Simulation summary

| Compound | Space group | System | Theory | Result | experiment |
|---|---|---|---|---|---|
| FeAl$_{6}$ | Cmcm | - | r2SCAN | a-axis lattice constant 7.374 Å; cell length b 6.410 Å; lattice constant c 8.687 Å | a = 7.437 Å (diffraction, on the paper's own axes) |
| Mg$_{6}$PtIn$_{2}$ | P31m | substitutional gallium on the indium site (Ga$_{In}$), 1 out of 12 | r2SCAN | a-axis lattice constant 8.004 Å; lattice constant c 3.396 Å; avg. dopant–NN distance (11 neighbors) 3.054 Å; relative change in volume per atom -0.810 % | - |
| Ir$_{3}$Si | I4/mcm | substitutional bismuth on the silicon site (Bi$_{Si}$), 1 out of 8 | r2SCAN | a-axis lattice constant 5.269 Å; lattice constant c 8.120 Å; avg. dopant–NN distance (8 neighbors) 2.683 Å; relative change in volume per atom 2.722 % | - |
| Al$_{4}$NP$_{3}$ | Cm | - | r2SCAN | a-axis lattice constant 12.20 Å; cell length b 3.673 Å; lattice constant c 6.366 Å; lattice parameter β (conventional cell) 100.7 degrees | - |